L12 scandium trialuminide (Pm-3m) by PBE → mean density of states in a window of roughly ±0.2 eV centred on EF 0.327 states/eV per atom, mean Fermi velocity ⟨vF⟩ 7.331 10⁵ m/s
ordered Zr0.25Hf0.75C (Pmmm) by PET-MAD-S 1.6 (machine-learned potential) → atomic volume 12.7 Å³/atom
lithium antimonide (Fm-3m), -1.6% biaxial strain parallel to (001) by LDA → average electron effective mass 0.38 mₑ
SrZn2As2 (P-3m1) by PET-OMAD-S (machine-learned potential) (remark: without LO-TO splitting) → ω_max(Γ) 196 cm⁻¹
NbWMo2 (Cmmm) by PBEsol → isotropic Poisson ratio (VRH) 0.307, isotropic aggregate VP 5.862 km/s, aggregate shear-wave velocity VS 3.096 km/s, θD from the mean sound velocity 409.8 K
AgCuSn2 (P3m1) by WC → mean density of states in a window of roughly ±0.2 eV centred on EF 0.450 states/eV per atom
fluorite-type LaH2 (Fm-3m), +0.5% biaxial strain in the (001) plane by PBE → wavenumber of the lowest-lying optical phonon at the Brillouin zone centre (negative if imaginary) 794.5 cm⁻¹
NiCu (P4/mmm), on the lattice of IrCu by PBE → wavenumber of the lowest-lying optical phonon at the Brillouin zone centre (negative if imaginary) 161.3 cm⁻¹
zinc-blende indium phosphide, +1.2% [110] uniaxial strain by PBE+D3 → average electron effective mass 0.05 mₑ [experiment: unstrained InP (zincblende, F-43m): electron mass 0.075 m_e (298 K)]
rock-salt titanium carbide (Fm-3m) by r²SCAN → atomic volume 10.1 Å³/atom [experiment: volume 10.13 Å³/atom (diffraction)]
marcasite-type ruthenium diarsenide (Pnnm), -0.75% biaxial strain parallel to (100) by PBEsol (remark: without LO-TO splitting) → ω_max(Γ) 310 cm⁻¹
HfAl3 (Fmmm) by PBEsol → atomic volume 16.9 Å³/atom
NaAlSi (P4/nmm) by PBE → mean density of states in a window of roughly ±0.2 eV centred on EF 0.136 states/eV per atom
Al (Fm-3m), +1.5% biaxial strain in the (001) plane, other dimensions held by PBE+D4 → mean density of states in a window of roughly ±0.2 eV centred on EF 0.386 states/eV per atom, mean Fermi velocity ⟨vF⟩ 14.90 10⁵ m/s, Drude plasma energy ħω_p averaged over directions 12.45 eV, basal-plane Drude plasma energy ħω_p 12.53 eV, intraband plasma frequency ωp (E ∥ c) 12.30 eV, bulk resistivity × MFP, directional mean 5.022 10⁻¹⁶ Ω m² [experiment: unstrained Al (Fm-3m): plasma energy 14.76 eV (Drude fit to measurements, epsilon infinity taken as 1), plasma energy 14.8 eV, plasma energy 14.76 eV (Drude parameter), product of resistivity and mean free path 7.6 10⁻¹⁶ Ω m² (single crystal, by Fuchs' model, residual resistivity against thickness)]
B2 PdCu by r²SCAN → EPC constant λ 0.096, electron mean free path λ (300 K) 34.95 nm
ordered Cd0.75Mg0.25S (P-4m2) by r²SCAN+D3(BJ) → average electron effective mass 0.20 mₑ
lithium calcium germanate (I-42m) by PBEsol (remark: without LO-TO splitting) → ω_max(Γ) 702 cm⁻¹
zinc-blende boron phosphide (F-43m), -2.4% biaxial strain parallel to (001) by PBE0 → calculated band gap 2.34 eV [experiment: unstrained BP (zinc blende, F-43m): band gap 2.0 eV]
aluminum antimonide (F-43m), +2.25% [111] uniaxial strain by PBEsol on HSE06 bands+SOC → spherically averaged electron mobility μn (300 K) 216.2 cm² V⁻¹ s⁻¹, electron mobility parallel to the applied stress at 300 K 320.5 cm² V⁻¹ s⁻¹, average μe perpendicular to the stress direction at T = 300 K 164.1 cm² V⁻¹ s⁻¹, μh (300 K, directional average) 948.4 cm² V⁻¹ s⁻¹, longitudinal hole mobility μh (along the stress, T = 300 K) 294.8 cm² V⁻¹ s⁻¹, average hole mobility perpendicular to the stress at 300 K 1275 cm² V⁻¹ s⁻¹ [experiment: unstrained AlSb (F-43m): electron mobility 200 cm²/(V s) (295 K, Hall mobility); unstrained AlSb (zincblende, F-43m): hole mobility 400 cm²/(V s) (300 K)]
zircon-type lutetium orthovanadate, under an applied pressure of 3 GPa by PBEsol → lattice parameter a 6.966 angstrom, lattice parameter c 6.158 angstrom, crystal density 6.444 g cm⁻³, average nearest-neighbor distance 1.790 angstrom, d_min(V–first shell) 1.704 angstrom, longest V–neighbour distance in the first coordination sphere 1.704 angstrom [experiment: LuVO4 (zircon type, I41/amd) at ambient pressure: a = 7.024, c = 6.232 Å, density 6.23 g/cm³]
MgZnSSe (P3m1), at 6 GPa by GW (G0W0 from PBE) → calculated minimum direct band gap 3.393 eV
lanthanum monoselenide (Fm-3m), lattice fixed to that of LaSb by LDA → bulk modulus B0 28 GPa
CuAl2-type Ta2Ni (I4/mcm), on the lattice of Ta2Si by PBE → mean density of states in a window of roughly ±0.2 eV centred on EF 1.098 states/eV per atom
YAlN2 (P3m1) by PBEsol → εs 12.5
SrAlGeH (P3m1) by PBE → calculated band gap 0.68 eV
cadmium cyanamide (R-3m) by PET-MAD-S 1.6 (machine-learned potential) → atomic volume 13.2 Å³/atom [experiment: volume 13.10 Å³/atom (diffraction)]
zinc-blende GaP (F-43m) by PBEsol → average electron effective mass 0.30 mₑ [experiment: electron mass 0.25 m_e (n-type, cyclotron mass, B along [100], pulsed-field cyclotron resonance)]
chalcopyrite lithium gallium telluride by HSE06@PBE → calculated band gap 2.39 eV [experiment: band gap 2.31 eV (chalcopyrite)]
Mg2ZnO3 (I4/mmm), +1.5% biaxial strain parallel to (001) by MS2 → calculated minimum direct band gap 3.540 eV
Mg2HgSeTe2 (I-4m2) by PBEsol (remark: doubtful) → εs 12.0
wurtzite indium nitride, +1.5% biaxial strain parallel to (0001) by PBEsol → atomic volume 15.7 Å³/atom [experiment: unstrained InN (P63mc): volume 15.39 Å³/atom (diffraction)]
YGaN2 (P3m1), -3% biaxial strain in the (0001) plane, other dimensions held by SevenNet-l3i5 (machine-learned potential) → elastic strain energy 23.49 meV atom⁻¹, average in-plane stress (tensile positive) -8.787 GPa